DFT results

Lu3Ga5O12 garnet(100) surface / r2SCAN (remark: may be polar) / surface energy: 2.09 J/m2
TiTa2Nb2 [I4/mmm, tetragonal] / PBEsol / volume: 17.3 Å³/atom
η′-Cu6Sn5(112) surface / r2SCAN (remark: on (112), C next to Cu, O to Cu and Sn) / barrier to splitting adsorbed CO2 in r2SCAN: 1.37 eV / barrier to splitting gaseous CO2 in r2SCAN: 1.281 eV / energy of CO2's fragments side by side in r2SCAN: 1.08 eV / transition-state energy for splitting CO2 in r2SCAN: 1.28 eV
LaAl2Si2(10-12) surface [P-3m1, trigonal] / r2SCAN / work function: 4.09 eV
Cu2MgIn2S5 [C222, orthorhombic] / HSE06 / calculated least direct gap: 1.54 eV / calculated band gap with spin-orbit coupling: 1.53 eV
Ta2Rh5Ga [Pbam] / r2SCAN / spin polarisation of the current, negative for the minority spin: 0.00 % / lowest plasma frequency of any direction: 1.44 eV / highest plasma frequency of any direction: 2.05 eV / resistivity times mean free path: 64.4 10⁻¹⁶ Ω m² / resistivity times mean free path, along the best axis: 43.8 10⁻¹⁶ Ω m² / resistivity times mean free path, along the worst axis: 88.4 10⁻¹⁶ Ω m²
SrCo2F6 [P-31m, trigonal] / r2SCAN+rVV10 (remark: the magnetic order is undecided) / largest atomic moment: 2.62 μB / magnetisation: 0.55 T / lead of parallel spins over the best other order: 0.0 meV per magnetic atom
AgMg2GaS4(110) surface [Pmn21, orthorhombic], slab: large / the study of adsorption in HSE06 (starting from r2SCAN's structures) / adsorption energy of CO by HSE06: -0.46 eV
Nb7Co6 [R-3m], (0001) surface / the study of adsorption in BEEF-vdW (on RPBE's structures) / spread of the adsorption energy of H over BEEF-vdW's ensemble: 0.07 eV / spread of the adsorption energy of OH over BEEF-vdW's ensemble: 0.17 eV / spread of the adsorption energy of H less that of OH over BEEF-vdW's ensemble: 0.14 eV
Bi4Te3S3 [R-3m, rhombohedral] / HSE06 with spin-orbit coupling / calculated band gap: 0.09 eV; vs observed: Bi2Te1.5S1.5 (alloy, R-3m): band gap = 0.2 eV (ARPES at 10-80 K)
Nd2SiS [I41/amd], (105) surface / r2SCAN+rVV10 / work function: 3.38 eV
SrAl2O4 [P63, hexagonal] / r2SCAN / shear modulus: 46 GPa / Young's modulus: 118 GPa
In2AsP [P-4m2], interstitial Al / r2SCAN+rVV10 (remark: with one In atom pushed out of its site) / volume that one added Al atom takes up: 21.5 Å³
FeCo5Ga2 [P4/mmm] / r2SCAN / shear modulus: 97 GPa / Young's modulus: 248 GPa
Ruddlesden-Popper Sr2TiO4 / r2SCAN (on a learned potential's structures, which DFT didn't relax again where its forces were small, with any size correction from that potential's own relaxations) (remark: here with no correction for the supercell's size) / migration barrier for interstitial Cu along the easiest path: 0.45 eV
CuSn2Sb3(001) surface [Cc, monoclinic] / r2SCAN+rVV10 / surface energy: 0.64 J/m2